Computed values

B2 nickel monoaluminide by r²SCAN => volume 11.7 Å³/atom; vs experiment: volume = 11.96 Å³/atom (diffraction)
tetragonal NiPt(111) surface (I4<sub>1</sub>/amd, tetragonal) by r²SCAN => work function 4.92 eV
triclinic NiNb<sub>2</sub>N<sub>4</sub> (P1, triclinic) by r²SCAN => energy of formation -0.64 eV/atom
tetragonal HfTaFe<sub>4</sub>Sn<sub>2</sub> (P4/mmm, tetragonal) by r²SCAN => bulk modulus 143 GPa